Computed values

## FrK3Br4 (Cmmm)
hybrid DFT (HSE06) results
remark: without LO-TO splitting
highest zone-center phonon frequency: 123 cm-1

## ordered Ga0.875Al0.125Te (P3m1, no. 156), lattice fixed to that of Ga7AlSe8
r2SCAN+D3(BJ) results
remark: without LO-TO splitting
highest zone-center phonon frequency: 455 cm-1

## PNO (I212121), +1% biaxial strain in the (010) plane
PET-MAD-S 1.6 (machine-learned potential) results
remark: without LO-TO splitting
highest zone-center phonon frequency: 1255 cm-1

## Ti2WSi2 (P4/mbm, no. 127)
hybrid DFT (HSE06) results
remark: without LO-TO splitting
highest zone-center phonon frequency: 501 cm-1

## CO2 (P4_2/mnm, no. 136), pressure: 6 GPa
DFT (LDA) results
remark: without LO-TO splitting
highest zone-center phonon frequency: 2398 cm-1
observed: CO2 (alpha-CO2 (cubic), Pa-3): highest zone-centre phonon = 2344 cm⁻¹ (film, 65 K, infrared transmission spectroscopy)

## Hg6S3Se2Te (P3m1, no. 156)
Stillinger-Weber (force field) results
remark: without LO-TO splitting
highest zone-center phonon frequency: 338 cm-1

## Sn6S2SeTe3 (C2/m, no. 12)
PET-MAD-S 1.6 (machine-learned potential) results
remark: without LO-TO splitting
highest zone-center phonon frequency: 139 cm-1

## L21 TiCu2Al, ε_biax = -1% in the (110) plane
DFT (PBEsol) results
remark: without LO-TO splitting
highest zone-center phonon frequency: 309 cm-1

## Sr4ZnAu (P4/mmm, no. 123)
MACE-MPA-0 (machine-learned potential) results
remark: without LO-TO splitting
highest zone-center phonon frequency: 111 cm-1

## Rb5LiSOTe (P4mm, no. 99)
DFT (r2SCAN) results
remark: without LO-TO splitting
highest zone-center phonon frequency: 776 cm-1

## Ti2Se (P63/mmc), -3.6% biaxial strain in the (0001) plane
rev-vdW-DF2 results
remark: without LO-TO splitting
highest zone-center phonon frequency: 337 cm-1

## In2BiSbSe4 (P2/m, no. 10)
DFT (r2SCAN) results
remark: without LO-TO splitting
highest zone-center phonon frequency: 137 cm-1